* HfB (Fm-3m), on the lattice of HfC: PET-OMAD-S (machine-learned potential) (remark: without LO-TO splitting) highest zone-center phonon 577 cm⁻¹
* CsSr₂AsCl₂ (P6̄m2, #187), +2.25% shear, axes [0001] and [11̄00]: PBEsol (remark: without LO-TO splitting) highest zone-center phonon 184 cm⁻¹
* Al4Se3S (P3m1), +1.6% biaxial strain in the (0001) plane, other dimensions held: PBE+D3(BJ) (remark: without LO-TO splitting) highest zone-center phonon 462 cm⁻¹
* TeMoO₆ (P4mm, #99), same cell size and shape as WMoO₆: SevenNet-l3i5 (machine-learned potential) (remark: without LO-TO splitting) highest zone-center phonon 840 cm⁻¹
* CrNiO₂ (P3m1, #156): SevenNet-0 (machine-learned potential) (remark: without LO-TO splitting) highest zone-center phonon 465 cm⁻¹
* Pd4Au3Ag2In3 (P-3m1): PET-OMat-S (machine-learned potential) (remark: without LO-TO splitting) highest zone-center phonon 153 cm⁻¹
* CoPtNi₂ (Pmmm, #47): EAM (force field) (remark: without LO-TO splitting) highest zone-center phonon 294 cm⁻¹
* wurtzite silver bromide (P6₃mc, #186): r2SCAN (remark: without LO-TO splitting) highest zone-center phonon 139 cm⁻¹; vs measured: AgBr (Fm-3m): highest zone-centre phonon 79 cm⁻¹ (290 K, far-infrared reflection)